K2AuBi in Cmcm; r2SCAN with spin-orbit coupling; r²SCAN spin-splitting energy ΔE at the VBM: 0.000 meV; r2SCAN Rashba coefficient α_R at the valence band maximum: 0.00 eV Å; r²SCAN spin-splitting energy ΔE at the CBM: 0.000 meV; CBM Rashba splitting parameter calculated with r²SCAN: 0.00 eV Å; valence-band-edge valley splitting calculated with r²SCAN: 0.000 meV
monoclinic LiInSi2O6 in #15; PET-MAD corrected by r2SCAN; mean linear thermal expansion coefficient from 300 to 1200 K by molecular dynamics with a DFT-corrected potential: 9.1 ppm/°C; magnitude of the mean linear thermal expansion coefficient from 300 to 1200 K: 9.1 ppm/°C; max-to-min spread Δα of the lattice-parameter expansion coefficients between 300 and 1200 K in MD simulations using a DFT-corrected interatomic potential: 13.4 ppm/°C
orthorhombic Sc2Pt3Ge2 in #55; r²SCAN; bulk modulus B: 165 GPa
Tl2MnCl5 in P4/mmm; r2SCAN+U; maximum local magnetic moment: 3.75 μB; J_s: 0.00 T; magnetic energy difference ΔE = E_other − E_FM (lowest-energy other order): -59 meV per magnetic atom
rhombohedral Ag2YBiS4 in #166; r²SCAN; net magnetization: 0.00 μB/atom
monoclinic CdCrO3(SO4) in #4; r²SCAN; theoretical density: 3.12 g/cc; cohesive energy per atom: 4.30 eV atom⁻¹
BaYbHf2O6 in Pmc21; GGA-PBE; cell volume per atom: 14.0 Å^3/atom
orthorhombic IrO2H in #58; optB86b-vdW; cell volume per atom: 8.5 Å^3/atom
monoclinic Cr2VMoO8 in #8; r2SCANh; formation energy: -2.38 eV atom⁻¹
hexagonal CaNi2Al3 in #191; GGA-PBE; theoretical density: 4.01 g/cc; E_hull (compound itself excluded from the hull): 66 meV per atom; cohesive energy per atom: 4.09 eV atom⁻¹; density of states at the Fermi energy: 0.69 per eV per atom
trigonal LaEuO3 in #156; GGA-PBEsol; PBEsol band gap excluding f states (at the Hubbard-I valence): 3.7 eV
Mn2SiO4 in Pnma; r²SCAN; net magnetization: 0.00 μB/atom
tetragonal Na2CoS2 in #115; r²SCAN; maximum local magnetic moment: 2.27 μB; J_s: 0.00 T; magnetic energy difference ΔE = E_other − E_FM (lowest-energy other order): -100 meV per magnetic atom
monoclinic Ti3VMo3 in #10, spin polarisation off; r2SCAN+rVV10; cell volume per atom: 15.5 Å^3/atom
hexagonal MnCoBe4 in #186; r²SCAN; theoretical density: 4.74 g/cc; E_hull (compound itself excluded from the hull): -75 meV per atom; cohesive energy per atom: 4.16 eV atom⁻¹; density of states at the Fermi energy: 0.22 per eV per atom
hexagonal BaGaSiH in #186; r²SCAN; cell volume per atom: 20.8 Å^3/atom [experimental value: BaGaSiH (P3m1): volume = 21.11 Å³/atom (diffraction)]